compound  symmetry  case  theory  remark  result  experiment
AcAgKScSe₄  #10  -  DFT (PBEsol)  -  Debye temperature derived from elastic moduli 202.4 K  -
O₂PdRu  #166  -  r2SCAN meta-GGA  -  density of states within about 0.2 eV of the Fermi energy 0.801 states/eV per atom; mean Fermi velocity ⟨v_F⟩ 2.916 10⁵ m/s; isotropically averaged Drude plasma energy 4.511 eV; Drude ħω_p (ab-plane component) 5.442 eV; ħω_p,c 1.353 eV; direction-averaged resistivity scaling figure of merit (ρ_0λ) 9.644 10⁻¹⁶ Ω m²  -
AsBrZn₂  #122  -  DFT (PBEsol)  -  average volume per atom 24.4 Å³/atom  -
rhombohedral Sb  R-3m  +0.5% biaxial strain in the (11-20) plane  HSE12  -  average volume per atom 31.4 Å³/atom  unstrained Sb (R-3m): volume = 30.21 Å³/atom (299 K, diffraction)
wurtzite aluminum nitride  -  strained +2.25% in shear between [0001] and [112̄0]  DFT (PBEsol)  -  lowest optical phonon frequency at Γ (imaginary shown as negative) 235.2 cm⁻¹; average ε_∞ 4.567; long-wavelength refractive index n_∞ averaged over polarisation directions 2.137  unstrained AlN (P63mc): electronic permittivity = 4.6; unstrained AlN (wurtzite, P63mc): refractive index = 2.15 (300 K, infrared)
FeSi-type RuSi  P213  -3% uniaxial strain along [001]  DFT (PBEsol)  -  average volume per atom 12.8 Å³/atom  -
Ba3CaTe4  Cmmm  -  DFT-LDA  -  average volume per atom 38.0 Å³/atom  -
Ga₂In₂S₃Se  #160  +2% equibiaxial strain in (0001)  HSE06+D3(BJ)  -  lowest optical phonon frequency at Γ (imaginary shown as negative) 24.73 cm⁻¹  -
γ-GeSe₄Sr₂  -  -  DSH  -  calculated min. direct gap 3.369 eV  band gap = 2.0 eV (optical)
C₅P₄  #161  -  OFR2  -  calculated VBM–CBM gap 2.62 eV  -
B₂CuFeSr  #119  -  HSE06 hybrid DFT  doubtful; without LO-TO splitting  maximum zone-center phonon frequency (no LO-TO splitting) 569 cm⁻¹  -
gallium(II) sulfide  #58  -  DFT (PBEsol)  -  lowest optical phonon frequency at Γ (imaginary shown as negative) 62.39 cm⁻¹  -